Task: estimate the r2SCAN+D3 result for ZnS2 (space group Pa-3).
Answer: formation energy per atom -0.5 eV atom⁻¹

Measurements on VB2 (P6/mmm) find a volume of 7.82 Å³/atom (diffraction).
Task: estimate the BEEF-vdW result for AlB2-type VB2 (space group P6/mmm).
Answer: mean atomic volume 8 Å^3/atom

In the lab, Be4B (P4/nmm) shows a bulk modulus of 123 GPa (298 K, adiabatic).
Task: estimate the vdW-DF2 result for Be4B (space group P4/nmm).
Answer: bulk modulus 139 GPa

Experimentally, TiBe12 (I4/mmm) has a bulk modulus of 123 GPa.
Q: What does revPBE give for TiBe12 (space group I4/mmm)?
A: The bulk modulus is 122 GPa.

Experiment gives NaBO2 (R-3c) a formation enthalpy of -1958.1 kJ/mol for Na2B2O4 (298 K).
Task: estimate the DFT (PBE) result for NaBO2 (space group R-3c).
Answer: formation energy per atom -2.3 eV atom⁻¹

Task: estimate the MS2 result for CuAg3S2 (space group I41/amd).
Answer: formation energy per atom 0.0 eV atom⁻¹

Q: What does r2SCAN+rVV10 give for NaH3Se2O6 (space group P21/c)?
A: The mean atomic volume is 11 Å^3/atom.

Q: What does SCAN give for LiN3 (space group C2/m)?
A: The mean atomic volume is 11 Å^3/atom.

In experiments on Sn5Ba (P6/mmm), a = 5.37, c = 7.097 Å (hexagonal, single crystal, 300 K, single-crystal X-ray diffraction).
Task: estimate the BLYP result for Sn5Ba (space group P6/mmm).
Answer: lattice parameter a 5.603 angstrom and c 7.456 angstrom

Task: estimate the revPBE result for columbite Nb2CoO6.
Answer: m_spin(Co) 2.48 μB

As measured, Mg2SiO4 (Pnma) has a band gap of 8.7 eV (forsterite, 300 K, normal-incidence specular reflectance).
Task: estimate the DFT (r2SCAN) result for olivine Mg2SiO4.
Answer: computed smallest valence-to-conduction band separation at the same k-point 5.65 eV

Measurements on CdF2 (Fm-3m) find a zone-centre LO phonon of 384 cm⁻¹ (fluorite, single crystal, 295 K).
Task: estimate the PBE0 result for fluorite CdF2.
Answer: NAC-corrected ω_max at Γ 385 1/cm and Γ-point LO phonon wavenumber 385 1/cm